Mg2SnGeO6 in R3 by PBE => density 5.130 g/cm³, mean distance to the nearest neighbour 1.977 Å, lattice constant a 5.181 Å, lattice constant c 14.04 Å
AlN in F-43m by LDA (remark: without LO-TO splitting) => highest zone-center phonon frequency 669 cm⁻¹ [experiment: AlN (F-43m): highest zone-centre phonon 646 cm⁻¹ (film, infrared spectroscopic ellipsometry)]